DFT results

Formula & Symmetry & System & Functional & Remark & Result & lab value \\
\hline
Hf5W3Si6Ge2 & Pmm2 & - & LAK & - & electronic density of states near the Fermi level (within about 0.4 eV) 0.391 states/eV per atom & - \\
RuCa2O4 & Cmce & -1.5% [010] uniaxial strain & DFT (PBEsol) & - & electronic density of states near the Fermi level (within about 0.4 eV) 0.413 states/eV per atom; spin polarisation near the Fermi level -6.72 %; maximum spin magnetic moment on a single atom 0.793 Bohr magnetons; elastic strain energy 1.062 meV per atom; uniaxial normal stress (compression negative) -1.750 GPa & unstrained RuCa2O4 (S-Pbca (insulating)): ordered moment = 1.3 μB (for Ru, neutron powder diffraction) \\
Hf5Ti3N8 & C2/m & +3.6% shear strain between [010] and [001] & AM05 & - & electronic density of states near the Fermi level (within about 0.4 eV) 0.353 states/eV per atom & - \\
ordered WSe0.25Te1.75 & Pm & - & PBE+D3(BJ) & - & electronic density of states near the Fermi level (within about 0.4 eV) 0.288 states/eV per atom & - \\
TaTi2HfO8 & Cmmm & - & DFT (r2SCAN) & doubtful & electronic density of states near the Fermi level (within about 0.4 eV) 0.250 states/eV per atom; spin polarisation near the Fermi level 78.03 % & - \\
CaCr4S8 & R-3m & spins ferromagnetic & DFT (r2SCAN) & doubtful & electronic density of states near the Fermi level (within about 0.4 eV) 0.436 states/eV per atom; spin polarisation near the Fermi level 91.73 % & - \\
ordered Hf0.5Ti0.5N & C2/m & R-3m configuration & DFT (r2SCAN) & - & electronic density of states near the Fermi level (within about 0.4 eV) 0.390 states/eV per atom; energy relative to the ordered C2/m structure 2.164 meV per atom & - \\
TaWMo2Se8 & Cm & +0.75% uniaxial strain along [010] & DFT (LDA) & doubtful & electronic density of states near the Fermi level (within about 0.4 eV) 0.267 states/eV per atom & - \\
VNbAs2Cl2 & P2/m & +3% biaxial strain in the (010) plane & DFT (PBEsol) & doubtful: the average over energy may be far from the value at the Fermi level itself, and can even change the other way & electronic density of states near the Fermi level (within about 0.4 eV) 0.448 states/eV per atom & - \\
Ti3CN2 & C2/m & - & DFT (PBEsol) & - & electronic density of states near the Fermi level (within about 0.4 eV) 0.343 states/eV per atom & - \\
ZrGe & Cmcm & - & DFT (PBE) & - & electronic density of states near the Fermi level (within about 0.4 eV) 0.406 states/eV per atom & - \\
Pt3Pd5Si8 & Pm & - & DFT (r2SCAN) & - & electronic density of states near the Fermi level (within about 0.4 eV) 0.242 states/eV per atom & - \\